Calculations on a neutral lanthanum-on-palladium antisite (La<sub>Pd</sub>) in LaPd<sub>2</sub>Ge<sub>2</sub> (I4/mmm) (pure-element reservoirs, 25-atom supercell) with r2SCAN+D3(BJ) (remark: doubtful: it includes the strain energy of another functional's geometry) yield a formation energy of 1.28 eV.

With HSE06@PBE, we obtain for the (110) surface of stishovite (SiO2) (P42/mnm) (11.9 Å film) a calculated minimum vertical band gap of 5.997 eV. Measurements on bulk SiO2 (P42/mnm) find an optical gap of 8.75 eV (single crystal, 290 K, optical absorption threshold).

With PBE, we obtain for T′-lanthanum copper oxide (I4/mmm) a formation energy of -2.62 eV atom⁻¹.

Calculations on GaAl<sub>5</sub>SbAs<sub>5</sub> (Pm) with PBE yield a calculated band gap E<sub>g</sub> of 0.92 eV.

Calculations on a neutral silicon vacancy defect (Vac<sub>Si</sub>) (site 1 of 9) in Si<sub>3</sub>C (P3m1) (simulation box of 36 atoms) with PBE yield a density of states within about 0.4 eV of the Fermi energy of 0.245 states/eV per atom.

Calculations on Al2GaP2As (P3m1) with LDA yield a mean atomic volume of 20.8 A^3/atom.

With PBEsol, we obtain for a SnPtTe<sub>4</sub>(110) slab (Imma) (5.7 Å thick) an E<sub>vac</sub> − E<sub>VBM</sub> of 4.89 eV.

Calculations on the (11-20) surface of MgSnSSe (R3m) (3.9 Å film) with LDA yield an E<sub>vac</sub> − E<sub>VBM</sub> of 5.42 eV.

With GW (G0W0@PBEsol), we obtain for NaCl-type gallium mononitride a calculated band gap E<sub>g</sub> of 1.62 eV. As measured, GaN (phase not stated) has a band gap of 3.4 eV (direct, approximate).

With PBE, we obtain for the (11-20) surface of R8 Ge (R-3) (7.5 Å film, hydrogen-capped) a conduction band minimum below the vacuum level of 3.69 eV.

With PBE, we obtain for Ga<sub>10</sub>P<sub>8</sub>SbAs (Pm) a formation energy referenced to the R3m phases of Ga<sub>5</sub>P<sub>4</sub>As and Ga<sub>5</sub>P<sub>4</sub>Sb of 1.415 meV atom⁻¹.

Calculations on the (110) surface of Ni3Sn4 (C2/m) (7.6 Å film) with LDA (remark: doubtful: it includes the strain energy of another functional's geometry) yield an E<sub>surf</sub> of 1.38 J m⁻².

With PBE, we obtain for Ga<sub>2</sub>AsSb (P3m1) a formation energy of -0.21 eV atom⁻¹.

Calculations on a nitrogen atom occupying an oxygen lattice site (N<sub>O</sub>) (site 3 of 3) in Ta<sub>2</sub>O<sub>5</sub> (ditantalum pentoxide) (Cmmm) (biaxial ε<sub>∥</sub> = +1.5% on (001), doping level 1/20) with r2SCAN yield a net spin magnetisation per cell of 1 Bohr magnetons and a maximum site-projected spin moment of 0.628 Bohr magnetons.

Calculations on a cubic boron monoarsenide(110) slab (8.5 Å thick) with r2SCAN yield a ⟨d<sub>NN</sub>⟩ of 2.034 angstrom, a slab thickness between the outermost nuclei of 7.114 angstrom and a shortest nearest-neighbor distance of 2.001 angstrom.

Calculations on a RePtS<sub>2</sub>Te<sub>2</sub>(110) slab (Imm2) (10.2 Å thick) with PBE yield a density of states within about 0.2 eV of the Fermi energy of 0.368 states/eV per atom.

Calculations on a HfZrC<sub>2</sub>(110) slab (P4/mmm) (9.3 Å thick) with PBE yield an electron work function of 4.02 eV.

With PBE, we obtain for a selenium atom occupying a chlorine lattice site (Se<sub>Cl</sub>) (site 6 of 6) in Ir<sub>2</sub>Cl<sub>3</sub>Br<sub>3</sub> (Pm) (1 in every 12 substituted) a net spin magnetisation per cell of 1 Bohr magnetons and a maximum site-projected spin moment of 0.248 Bohr magnetons.

With optB86b-vdW, we obtain for W<sub>3</sub>MoTeSe<sub>7</sub> (Pm) (remark: doubtful: it includes the strain energy of another functional's geometry) a formation energy referenced to the Pm phases of W<sub>3</sub>MoTe<sub>8</sub> and W<sub>3</sub>MoSe<sub>8</sub> of -3.705 meV atom⁻¹.

Calculations on D0a MoNi<sub>3</sub> with PET-OMat-S (machine-learned potential) yield a formation energy of -0.10 eV atom⁻¹.

Calculations on a Cd<sub>3</sub>SSe<sub>2</sub>(100) slab (I-4m2) (8.6 Å thick) with r2SCAN yield a ⟨d<sub>NN</sub>⟩ of 2.555 angstrom, a slab thickness between the outermost nuclei of 6.919 angstrom and a shortest nearest-neighbor distance of 2.488 angstrom.

With PBEsol, we obtain for Co2NiPtB2 (Fmm2) a crystal density of 11.64 g/cm3, a ⟨d<sub>NN</sub>⟩ of 2.148 angstrom, an average nearest-neighbor distance around Ni (CN = 15) of 2.519 angstrom and an average nearest-neighbor distance around Pt (CN = 15) of 2.527 angstrom.

Calculations on a bismuth atom occupying a selenium lattice site (Bi<sub>Se</sub>) (next to 2 Mo and 1 W) in WMoSe<sub>4</sub> (Pmmn) (6.25% Bi-doped) with r2SCANh yield a calculated ε(lowest unoccupied) − ε(highest occupied) of 0.000 eV.

With PBEsol, we obtain for a Sc<sub>4</sub>InN<sub>5</sub>(010) slab (Immm) (6.8 Å thick) an E<sub>surf</sub> of 1.22 J m⁻².